chalcopyrite silver indium telluride; hybrid DFT (HSE06); calculated lowest direct band-gap energy E_dir: 0.984 eV; vs experimental value: smallest direct gap = 1.12 eV (300 K, absorption)
trigonal Cs1 F6 K1 Sb1 (space group P3m1), using the CsKBiF₆ cell parameters; hybrid DFT (HSE06) (remark: without LO-TO splitting); highest phonon wavenumber at q = 0 (without LO–TO splitting): 500 cm^-1
MgRhSb (space group F-43m); DFT (r2SCAN); minimum optical phonon frequency ω_min at the Γ point (imaginary modes negative): 167.3 cm^-1
orthorhombic magnesium thiogallate (space group Cmcm); DFT (r2SCAN); volume: 17.7 Å3/atom; vs experimental value: MgGa2S4 (C2/c): volume = 20.81 Å³/atom (diffraction)
cubic Al1 Hf1 O6 Sr2 (space group Fm3̄m); DFT (r2SCAN); volume: 12.3 Å3/atom
tetragonal Al2 Co3 Cu1 (space group P4mm), -3% (001) biaxial strain; hybrid DFT (HSE06) (remark: doubtful: the cell isn't fully relaxed); magnetic moment per atom: 0.85 μB per atom
tetragonal Ge1 O8 Pb3 (space group P4̄m2); DFT-PBEsol; formation energy: -0.97 eV atom⁻¹
Na2TaBiO6 (space group R3), at 4 GPa; hybrid DFT (HSE06); calculated lowest direct band-gap energy E_dir: 3.333 eV
Pb2ZnO2BrCl (space group Cm); rVV10; B0: 43 GPa
rhombohedral Na1 S1 Se1 Y1 (space group R3m); DFT (LDA); formation energy: -1.86 eV atom⁻¹
monoclinic Ag2 Au1 F6 Na3 (space group C2/m), -1.6% (001) biaxial strain; MS-PBEl; volume: 15.8 Å3/atom
tetragonal In1 Ru3 Ti4 (space group P4/mmm); r2SCAN+rVV10; DOS within ~0.2 eV of EF: 0.431 states/eV per atom